We ran SG4 on a substitutional Cl impurity at the Se site (Cl_Se) in Nb5 Se4 (I4/m, tetragonal) (1 out of 12) and found that its substitution energy is 1.4 eV.
We ran PET-MAD-S 1.6 (machine-learned potential) on Sc8 Se3 Te9 (Pm, monoclinic) and found that its GH is 22.48 GPa, its E_Hill is 57.01 GPa, its highest zone-center phonon frequency of the computed cell is 245.0 cm-1, its ν_VRH is 0.268, its polycrystalline P-wave velocity is 3.566 km s⁻¹ and its polycrystalline shear wave velocity is 2.007 km s⁻¹.
We ran HSE03 on Ag2 B1 Ga1 O4 (I-4, tetragonal) and found that its calculated smallest valence-to-conduction band gap at the same k-point is 2.208 eV.
We ran PBEsol on a substitutional Re impurity at the Ta site (Re_Ta) (site 2 of 2) in tantalum(V) nitride (Ta3N5) (Cmcm, orthorhombic) (1 out of 18) (remark: doubtful: the moment doesn't fit the electron count, so bands are partly filled on this k-mesh) and found that its net spin magnetic moment per cell is 1.774 μB and its maximum local spin moment is 0.618 μB.
We ran HSE06 on the (010) surface of Nb2W2Mo (Fmm2) (4.5 Å film) and found that its workfunction is 4.5 eV.
We ran PBEsol on a substitutional Ru impurity at the Si site (Ru_Si) (site 5 of 5) in silicon carbide (SiC) (P3m1, trigonal) (1 out of 20) and found that its substitution energy is 4.0 eV.
When the (1 1 0) face of Mg2 S2 Se1 Zn1 (Cmc21, orthorhombic) (6.0 Å slab) is calculated with HSE06, the calculated smallest valence-to-conduction band gap at the same k-point is 4.017 eV.
We ran HSEsol on BaZrO3 (R-3c) and found that its calculated energy gap is 4.7 eV. When BaZrO3 (Pm-3m) is measured, the band gap is 5.1 eV (powder, UV-vis diffuse reflectance).
When the (1 0 0) face of Cu2 Mn1 Rh5 (I4/mmm, tetragonal) (9.4 Å slab) is calculated with r2SCAN (remark: doubtful), the surface energy per unit area is 2.3 J m⁻².
We ran r2SCAN on Nb1 O8 Ta1 V2 (Immm, orthorhombic) and found that its length of lattice vector a is 6.041 angstrom, its b-axis lattice constant is 6.563 angstrom, its c-axis lattice parameter is 6.683 angstrom, its theoretical density is 6.314 g/cc, its mean distance to the closest neighbouring atom is 1.982 angstrom and its minimum nearest-neighbour distance is 1.975 angstrom.
When a substitutional Pb impurity at the Al site (Pb_Al) in Al1 Au1 Ti1 (I4mm, tetragonal) (1 out of 9) is calculated with SCAN, the electronic DOS in a window of about ±0.4 eV centered on the Fermi energy is 0.545 states/eV per atom.
When Sr substituting for Ba in LiBaP (P-6m2) (1 in 8) is calculated with r2SCAN, the substitution energy is 0.1 eV.